Computed values

HSE06+D3(BJ) predicts that trigonal TiSn2S3Se3 (space group P3m1, No. 156) (on the lattice of ZrSn2S3Se3) has a calculated band gap of 1.1 eV.
rVV10 gives orthorhombic NbWMoMn (space group Imm2, No. 44) a calculated band gap of 0.0 eV.
HSE06+D3(BJ) predicts that trigonal Mg2Al2Se3Te2 (space group P-3m1, No. 164) has a calculated band gap of 2.5 eV.
HSE06 gives epsilon-MoO3 (+1.5% uniaxial strain along [001], other dimensions held) a calculated band gap of 3.3 eV. In experiments on unstrained MoO3 (orthorhombic layered, Pnma), the band gap is 3.0 eV.
DSH gives orthorhombic SnTe2 (space group Fdd2, No. 43) a calculated band gap of 1.9 eV.
HISS gives B2 NiMn (space group Pm-3m) (+4.5% uniaxial strain along [111]) a calculated band gap of 0.0 eV. In the lab, unstrained NiMn (L1_0, P4/mmm) shows a band gap of 0 eV (a metal, no gap).
WC predicts that tetragonal ordered Cd0.25Zn0.75O (space group P-4m2, No. 115) has a calculated band gap of 0.2 eV. In experiments on Cd0.25Zn0.75O (alloy, P63mc), the band gap is 2.46 eV (film, near-band-edge luminescence).
HSE06 gives CoGe2 (space group C2/m) a calculated band gap of 0.0 eV. Measurements on CoGe2 (phase not stated) find a band gap of 0 eV (metallic, no gap).